Calculated properties

IrSn2 [#225]; LAK; volume 22 Å³/atom; vs experiment: volume 21.22 Å³/atom (diffraction)
calcium metagermanate perovskite [#62], on the r2SCAN structure; RPA; bulk modulus 210 GPa; vs experiment: bulk modulus 198 GPa (perovskite)
Zn3P2S8 [#118]; r2SCAN+rVV10; formation energy -0.6 eV/atom
rocksalt muriate of potash [#225]; HSE06+D3 (remark: without LO-TO splitting); highest zone-center phonon frequency 155 cm-1; vs experiment: highest zone-centre phonon 145.4 cm⁻¹
Ti2GaN [#194]; r2SCAN0; isotropic shear modulus 134 GPa; isotropic Young's modulus 325 GPa; isotropic Poisson's ratio 0.214; elastic constant C11 372 GPa; elastic constant C12 92.0 GPa; elastic constant C13 110 GPa
Hg3Se2Br2 [C2/m]; BEEF-vdW; calculated band gap 1.4 eV; vs experiment: band gap 2.22 eV (direct)
CeRu4P12 [#204]; r2SCAN+D3; spin moment of Ce 0.67 μB
helvine (Be3Mn4Si3O12S); vdW-DF-cx; calculated band gap 2.6 eV
α-dibismuth trimolybdenum dodecaoxide; r2SCANh; static dielectric constant 24; vs experiment: static permittivity 19 (ceramic, at microwave frequency)
La2Zr2O7 [Fd-3m]; HSE06+D3; calculated band gap 5.7 eV
rhodium monogermanide (RhGe) [#62]; PBEsol; lattice constant b 3.252 Å; lattice constant c 6.443 Å; vs experiment: a = 5.7, b = 3.25, c = 6.48 Å (diffraction, on the paper's own axes)
lead tetroxide (Pb3O4) [#135]; r2SCANh; calculated least direct gap 2.24 eV
magnetite (Fe3O4) [Fd-3m]; AM05; bulk modulus 178 GPa; vs experiment: bulk modulus 183 GPa (magnetite (spinel), 298 K, K' fixed at 4.0)
Mn3Ta2O8 [#88]; revPBE+D3 (remark: D3 may have made this false; in its own antiferromagnetic order); net magnetic moment 0.0 μB/atom
dipotassium magnesium dicarbonate (K2Mg(CO3)2) [#166]; vdW-DF-cx; elastic constant C33 58.4 GPa; elastic constant C44 8.5 GPa; elastic constant C66 58.1 GPa
alpha-disodium tetraborate; r2SCAN+rVV10; volume 11 Å³/atom; vs experiment: volume 10.13 Å³/atom (diffraction)
cubic dimagnesium silicide; rVV10; elastic constant C33 114 GPa; elastic constant C44 44.7 GPa; elastic constant C66 44.7 GPa; vs experiment: C44 46.4 GPa
CsCl-type TlBr [Pm-3m], on the r2SCAN+rVV10 structure; G0W0 from r2SCAN, plus r2SCAN's shift by spin-orbit coupling; calculated least direct gap 3.05 eV; vs experiment: smallest direct gap 3.02 eV (CsCl structure, 4.2 K, X6+ to X6-)
Rh2Si [#62]; LAK; net magnetic moment 0.0 μB/atom
BaV2O6·H2O [#19]; vdW-DF2; formation energy -2.5 eV/atom
dolerophanite (copper(II) oxysulfate); r2SCAN (remark: in its own antiferromagnetic order); net magnetic moment 0.0 μB/atom; vs experiment: CuS0.5O2.5 (alloy, C2/m): saturation moment per atom 0.0575 μB (along b, 1.5 K, neutron diffraction)
Mn4Nb2O9 [#165]; r2SCAN; lattice constant a 5.286 Å; lattice constant c 14.292 Å; vs experiment: a = 5.327, c = 14.308 Å (powder, 295 K, X-ray diffraction)
rock-salt SrS [Fm-3m]; B3LYP; highest phonon at Γ with LO-TO splitting 282 cm⁻¹; LO phonon at Γ 282 cm⁻¹; vs experiment: zone-centre LO phonon 284 cm⁻¹ (NaCl type)
galenobismutite (PbBi2S4); PBE+D3; bulk modulus 54 GPa; vs experiment: bulk modulus 43.9 GPa (galenobismutite, single crystal, single-crystal X-ray diffraction)